Computed values

We ran r2SCAN meta-GGA on InGa3NAs3 in P3m1, trigonal and found that its electronic density of states near the Fermi level (within about 0.2 eV) is 0.098 states/eV per atom. We ran r2SCAN meta-GGA on MoMn3B4 in Pm, monoclinic and found that its calculated energy band gap is 0.00 eV. We ran DFT (PBEsol) on CdHg2ZnS4 in C2 and found that its configurational energy (I-42m ordering taken as zero) is -0.811 meV/atom. When SrCu2GeSb2 in P-3m1, trigonal (-2% (0001) biaxial strain) is calculated with HSE06 hybrid DFT, the V/N is 22.6 A^3/atom. When Hf2N2Se in P63/mmc is calculated with DFT (PBEsol), the enthalpy of formation is -1.81 eV/atom. When BaPbSn2O6 in P4/mmm is calculated with DFT-LDA, the average electron effective mass is 0.19 m_0. When Ta4Ni in Fmmm, orthorhombic is calculated with DFT (PBEsol), the V/N is 16.2 A^3/atom. We ran rMGGAC on C2H6Zn in P21/c, monoclinic (at 1 GPa) and found that its calculated energy band gap is 4.85 eV. We ran r2SCAN meta-GGA on ordered Mg2Zn0.5Hg0.5As2 in P3m1, trigonal (-1.5% uniaxial deformation along [0001]) and found that its photon energy at which the absorption coefficient reaches 10 μm⁻¹ is 1.740 eV, its reflectivity R(λ = 589 nm) is 41.41 %, its optical constant n at 589 nm is 4.276, its optical constant k at λ = 589 nm is 1.165, its optical constant n at 193 nm is 1.142 and its optical constant k at λ = 193 nm is 2.565. We ran DFT (PBEsol) on CoB2O4 (cobalt metaborate) in C2/c, monoclinic (moments aligned in the same direction) and found that its V/N is 7.6 A^3/atom. We ran GAM on Mg5AgIn in P4/mmm, tetragonal (remark: without LO-TO splitting) and found that its top zone-centre optical mode is 262 cm⁻¹. When ZrV2SiC4 in P3m1, trigonal (lattice parameters set to ZrMo2SiC4 values) is calculated with r2SCAN meta-GGA, the net magnetic moment μ is 0.25 Bohr magnetons per atom. When ordered Hf1.5Zr0.5BiP in P3m1, trigonal is calculated with r2SCAN meta-GGA, the electronic density of states near the Fermi level (within about 0.2 eV) is 0.256 states/eV per atom, the Hill shear modulus is 68.98 GPa, the Young's modulus (Voigt–Reuss–Hill average) is 173.2 GPa, the C11 is 181.1 GPa, the C12 is 74.01 GPa and the C13 is 89.11 GPa. When LaCoO3 in R-3c (+0.5% biaxial strain in the (0001) plane) is calculated with r2SCAN meta-GGA, the V/N is 11.1 A^3/atom. Experimentally, unstrained LaCoO3 (Pm-3m) has a volume of 11.15 Å³/atom (diffraction). When MgIn2S4 (magnesium indium sulfide) in P63mc, hexagonal (+1% uniaxial deformation along [1-100]) is calculated with SevenNet-l3i5+D3(BJ) (machine-learned potential), the V/N is 23.4 A^3/atom. When unstrained MgIn2S4 (Fd-3m) is measured, the volume is 21.80 Å³/atom (diffraction). When CH2ClI in Pna21, orthorhombic is calculated with PBE0, the calculated min. direct gap is 5.386 eV. We ran PET-OMAD-S (machine-learned potential) on Ru4CuAl5 in P4/mmm, tetragonal and found that its V/N is 13.1 A^3/atom. When Rb2CsNbO4 in I-42m, tetragonal (sheared by +3% between the [001] and [100] axes) is calculated with evGW0@r2SCAN, the calculated min. direct gap is 5.466 eV. When TiPt4SSe9 in P3m1, trigonal is calculated with HSE06 hybrid DFT (remark: doubtful: it includes the strain energy of another functional's geometry), the enthalpy of formation is -0.65 eV/atom. We ran DFT (PBEsol) on GdY3Cu2O8 in Amm2, orthorhombic and found that its net magnetic moment μ is 0.50 Bohr magnetons per atom. When Al4BN4As in R3m is calculated with vdW-DF3-opt2 (remark: doubtful: it includes the strain energy of another functional's geometry), the enthalpy of formation is -0.92 eV/atom. We ran MGGAC on LiMgCu12Al2 in Imm2 (+1.6% biaxial strain in the (010) plane) and found that its electronic density of states near the Fermi level (within about 0.4 eV) is 0.261 states/eV per atom. We ran HSE06+D3 on TeAsBr in P21/m and found that its bulk modulus K is 17 GPa. We ran r2SCAN meta-GGA on MgCd2Zn2O5 in Cm and found that its V/N is 13.4 A^3/atom. We ran MS1 on RbGeTe2 in I4/mcm (remark: doubtful: it includes the strain energy of another functional's geometry) and found that its enthalpy of formation is -0.50 eV/atom. When Cu2Ag7 in P-31m is calculated with HSE03, the electronic density of states near the Fermi level (within about 0.2 eV) is 0.219 states/eV per atom. We ran SevenNet-0 (machine-learned potential) on Hf6C2B in P-31c, trigonal and found that its bulk modulus K is 132 GPa. We ran rev-vdW-DF2 on N (nitrogen) in P-1, triclinic (+0.75% uniaxial deformation along [010]) and found that its lattice parameter a is 3.928 Å, its unit-cell parameter b is 3.977 Å, its lattice constant c is 5.235 Å, its mass density is 1.138 g/cm³, its mean distance to the closest neighbouring atom is 1.111 Å and its minimum distance from N to its nearest neighbors is 1.111 Å. When unstrained N2 (cubic, Pa-3) is measured, the density is 1.03 g/cm³ (20 K). We ran r2SCAN meta-GGA on ordered PtSn0.5Ge0.5Se in P21, monoclinic (-1.5% (001) biaxial strain) and found that its V/N is 19.4 A^3/atom. When ordered Sn0.1875Ge0.4375Si0.375 in R3m, rhombohedral is calculated with DFT (PBEsol), the V/N is 23.7 A^3/atom. We ran r2SCAN+rVV10 on Zr2MnFeIr2Al2 in P-4m2, tetragonal (remark: doubtful) and found that its bulk modulus K is 173 GPa. When SrNiSe3 in P63mc, hexagonal is calculated with r2SCAN meta-GGA, the V/N is 23.2 A^3/atom.